Computed values

compound  symmetry  system  theory  remark  result  experimental value
ordered Mg1.5Hg0.5Au  P4/mmm  -  PET-OMat-S (machine-learned potential)  -  shear modulus (Hill average) 20.31 GPa; Young's modulus (Hill average) 54.69 GPa; elastic constant C11 80.66 GPa; elastic constant C12 57.49 GPa; elastic constant C13 54.03 GPa; elastic constant C33 58.72 GPa  -
SrPbSCl2  P2/m  -  SOGGA11-X  -  theoretical band gap 4.52 eV  -
stannite Cu2CdGeSe4  I-42m  -  r2SCAN meta-GGA  -  theoretical smallest direct gap 0.154 eV  band gap 1.29 eV (300 K)
MgGeO3  R3  -  PET-OMAD-S+D3(BJ) (machine-learned potential)  -  volume 9.4 Å³ per atom  MgGeO3 (C2/c): volume 10.88 Å³/atom (293 K, diffraction)
LuHfNO2  Imma  -  r2SCAN meta-GGA  -  density 10.48 g/cm³; mean distance to the nearest neighbour 2.113 Å; lattice constant a 5.603 Å; lattice constant b 8.146 Å; lattice constant c 5.546 Å; mean distance from the Hf site to its 6 nearest neighbours 2.100 Å  -
Ta2AuAg  Pmma  -  r2SCAN meta-GGA  -  volume 17.6 Å³ per atom  -
Ag2Sn3  P63/mmc  -  DFT (PBEsol)  without LO-TO splitting  highest zone-center phonon 154 cm⁻¹  -
Na2AuBi3ZrS8  C2/m  -  PET-OMat-S (machine-learned potential)  -  formation energy -0.72 eV per atom  -
HfZr4C4O  I4/mmm  -  r2SCAN meta-GGA  -  formation energy -1.43 eV per atom  -
gamma-GaSe  R3m  +0.8% uniaxial strain along [1-100]  HSE06+D3  -  theoretical band gap 1.83 eV  unstrained GaSe (R3m): band gap 2.0 eV
Sc4In3N7  I4/mmm  I4/mmm order with 19% unlike pairs  TPSS  doubtful: it includes the strain energy of another functional's geometry  energy relative to the I4mm order -17.31 meV/atom  -
LaFeO3  R-3c  spins 90° spiral  DFT-LDA  doubtful  largest spin moment on one atom 2.361 μB  LaFeO3 (Pnma): ordered moment 4.65 μB (for Fe, 43 K, neutron powder diffraction)
C4H20B4Cl2N2O6  P-1  -  HSE06+D3  -  volume 9.4 Å³ per atom  -
RbMgBiCl6  P312  at 1.5 GPa  MACE-MPA-0 (machine-learned potential)  -  volume 30.7 Å³ per atom  -
Li2SiTeO6  R3  -  HSE06 hybrid DFT  -  lattice constant a 4.883 Å; lattice constant c 14.37 Å; density 4.461 g/cm³; mean distance to the nearest neighbour 1.848 Å  -
Sc4BiSe3  P2/c  -  DFT (PBEsol)  -  volume 21.2 Å³ per atom  -